Computed values

RuNi3Cu2 in P3m1; PET-OMat-S (machine-learned potential); average volume per atom 12 Å^3/atom
ScGa₂AlN₄ (scandium gallium aluminum nitride) in Ama2, No. 40; r²SCAN; average volume per atom 12 Å^3/atom
CuCo₃Al₂ intermetallic in P4/mmm, No. 123; GGA-PBEsol; average volume per atom 11 Å^3/atom
Al₃BAs₃P in Cm, No. 8; r²SCAN; average volume per atom 20 Å^3/atom
Ca₄Cd₃Ag intermetallic in Im3̄m, No. 229; PET-OMat-S (machine-learned potential); average volume per atom 28 Å^3/atom
TiPt₆Zn intermetallic in P4/mmm, No. 123; r²SCAN; average volume per atom 15 Å^3/atom
MgGa2HfO6 in R3; r²SCAN; average volume per atom 10 Å^3/atom
Si3GeC4 in Amm2; r²SCAN; average volume per atom 11 Å^3/atom
TiPt in P4/mmm; GGA-PBEsol; average volume per atom 15 Å^3/atom [expt.: TiPt (Pm-3m): volume = 16.26 Å³/atom (diffraction)]
Pd4BiP in Cm; r²SCAN; average volume per atom 17 Å^3/atom
YbZnPb in P63mc; r²SCAN; average volume per atom 24 Å^3/atom
GaBN₂ in P4̄m2, No. 115; HSE; average volume per atom 8 Å^3/atom